With HSE06, we obtain for orthorhombic ScY2GaN4 (Cmmm, No. 65) a mean atomic volume of 12.8 A^3/atom. Calculations on trigonal Co4Pd3Ni3 (P3m1, No. 156) with PBEsol yield a mean atomic volume of 11.9 A^3/atom. With HSE06, we obtain for orthorhombic Ru4SiGe (Pmn21, No. 31) a mean atomic volume of 13.2 A^3/atom. With r2SCAN, we obtain for Y3GeC (Pm-3m) a mean atomic volume of 22.2 A^3/atom. With PET-OMat-S (machine-learned potential), we obtain for trigonal VTi2Si3C6 (P3m1, No. 156) (at 6 GPa) a mean atomic volume of 11.3 A^3/atom. Calculations on monoclinic RbGaP (C2/m, No. 12) with PET-MAD-S 1.6 (machine-learned potential) yield a mean atomic volume of 25.5 A^3/atom. With PET-OMat-S (machine-learned potential), we obtain for hexagonal Mg3La3Pt2Pd (P-62m, No. 189) (biaxially strained by -1% in the (0001) plane) a mean atomic volume of 23.7 A^3/atom. In the lab, HfGe2 (Cmcm) shows a volume of 18.03 Å³/atom (diffraction). Calculations on HfGe2 (I4/mmm) with PBEsol yield a mean atomic volume of 17.4 A^3/atom. With r2SCAN, we obtain for orthorhombic Ti3MoCo2Si2Ge (Imm2, No. 44) a mean atomic volume of 13.7 A^3/atom. Calculations on hexagonal Ge3SiC4 (P-6m2, No. 187) (uniaxial strain ε = -1% along [11-20]) with r²SCAN+rVV10 yield a mean atomic volume of 15.0 A^3/atom. When Ba2MnTeO6 (Fm-3m) is measured, the volume is 13.91 Å³/atom (diffraction). With r2SCAN, we obtain for tetragonal Ba2MnTeO6 (P4/mmm, No. 123) (ordered P4/mmm structure with 33% unlike-atom pairs) a mean atomic volume of 13.9 A^3/atom. Calculations on tetragonal YPdAl5 (P4/mmm, No. 123) (uniaxial strain ε = -1% along [100]) with r²SCAN+D3(BJ)-ATM yield a mean atomic volume of 17.9 A^3/atom. Calculations on hexagonal Ti5As3 (P63/mcm, No. 193) with PBEsol yield a mean atomic volume of 15.4 A^3/atom. Calculations on monoclinic Ti2Nb6C4AsP3 (Cm, No. 8) with PBEsol yield a mean atomic volume of 13.2 A^3/atom. Calculations on tetragonal Y2CoIn8 (P4/mmm, No. 123) with PBEsol yield a mean atomic volume of 22.3 A^3/atom. With PET-MAD-S 1.6 (machine-learned potential), we obtain for La6ZnCuAl6Si4 (P-62m) a mean atomic volume of 22.4 A^3/atom. Calculations on orthorhombic FeSi4O4 (Cmmm, No. 65) with r²SCAN+rVV10 yield a mean atomic volume of 11.6 A^3/atom. Calculations on trigonal HgPbSe (P3m1, No. 156) with PBEsol yield a mean atomic volume of 28.3 A^3/atom. When C6H16O14 (P-1) at ambient pressure is measured, the volume is 7.50 Å³/atom (295 K, diffraction). With PET-OMAD-S+D3(BJ) (machine-learned potential), we obtain for triclinic C6H16O14 (P-1, No. 2) (at 0.5 GPa) a mean atomic volume of 6.8 A^3/atom. In the lab, unstrained CuAs2O4 (P42/mbc) shows a volume of 14.65 Å³/atom (diffraction). With PET-OMat-S+D3(BJ) (machine-learned potential), we obtain for trippkeite CuAs2O4 (biaxially strained by -0.75% in the (110) plane) a mean atomic volume of 14.9 A^3/atom. Calculations on LaCo2B2 (I4/mmm) with PBEsol yield a mean atomic volume of 12.8 A^3/atom. Calculations on rhombohedral Cd2InSbO6 (R3, No. 146) with HSE06 yield a mean atomic volume of 12.6 A^3/atom. Calculations on tetragonal AgCuHgGeTe4 (I-4, No. 82) (uniaxial strain ε = +1.6% along [110]) with r2SCAN yield a mean atomic volume of 30.5 A^3/atom. Calculations on monoclinic NiPt2PdSi4 (Pm, No. 6) with PBEsol yield a mean atomic volume of 14.1 A^3/atom.